Computed values

When a (0 1 0)-oriented surface of orthorhombic cobalt gold silicide (CoAuSi2) [Pmc21] (18.1 Å thin film) is calculated with PBE, the calculated band-gap energy is 0.00 eV. When rhombohedral lithium indium sulfide (LiInS2) [R3m] is calculated with HSE06@PBE, the calculated band-gap energy is 2.63 eV. Experiment gives LiInS2 (Pna21) a band gap of 3.56 eV (295 K, optical transmittance). When a freestanding sheet of rhombohedral Pt3SeS5 [R3] (1-layer slab) is calculated with optB88-vdW, the calculated band-gap energy is 1.75 eV. When cubic strontium calcium selenide (Sr3CaSe4) [Pm-3m] is calculated with r2SCAN+D3(BJ), the calculated band-gap energy is 2.58 eV. We ran PBEsol on the (0 0 1) tetragonal CaSeO4 surface [I41/a] (11.6 Å thin film) and found that its calculated band-gap energy is 3.48 eV. When a (0001)-oriented surface of rhombohedral lithium iron germanide (LiFe6Ge4) [R-3m] (6.4 Å thin film) is calculated with PBE, the calculated band-gap energy is 0.00 eV. When tetragonal intermetallic RuAl2 [I4/mmm] is calculated with LDA, the calculated band-gap energy is 0.00 eV. When RuAl2 (Fddd) is measured, the band gap is 0.3 eV (polycrystal, 95% dense, Arrhenius fit of resistivity above 500 K). When orthorhombic copper gallium oxide (CuGaO2) [Pna21] is calculated with HSE06, the calculated band-gap energy is 1.31 eV. In the lab, it shows an optical gap of 1.47 eV (at an unstated temperature, by diffuse reflectance, on a powder). We ran HSE06 on monoclinic Na6BiSbO8 [P2] and found that its calculated band-gap energy is 2.59 eV. When 1T-SnSe2 is calculated with LDA, the calculated band-gap energy is 0.20 eV. In experiments on it, the band gap is 1.0 eV (1T layered hexagonal (trigonal), optical absorption). We ran PBE+D3 on Bi2SSeTe [R3m] and found that its calculated band-gap energy is 0.78 eV. We ran PBEsol+D3(BJ) on monoclinic indium aluminum gallium selenide (In3AlGa2Se6) [Cm] (remark: doubtful: it relaxed to a cell whose proportions differ from the given one's by over 8%) and found that its calculated band-gap energy is 0.51 eV. When a (11-20)-oriented slab of hafnium selenide (HfSe) (about 9 Å thick, with oxygen in place of the outermost selenium) is calculated with PBEsol, the calculated band-gap energy is 0.00 eV. When the (0 0 1) β-Ga2O3 surface [C2/m] (5.6 Å thin film) is calculated with LDA, the calculated band-gap energy is 1.54 eV. When bulk Ga2O3 (β, C2/m) is measured, the optical gap is 4.7 eV (single crystal, (001) face, UV transmission). We ran LDA on a (1 0 0)-oriented surface of orthorhombic gallium aluminum arsenide (GaAl4As5) [Imm2] (8.0 Å thin film) and found that its calculated band-gap energy is 1.06 eV. We ran PBE0 on tetragonal GeSiO4 [I41md] and found that its calculated band-gap energy is 5.83 eV.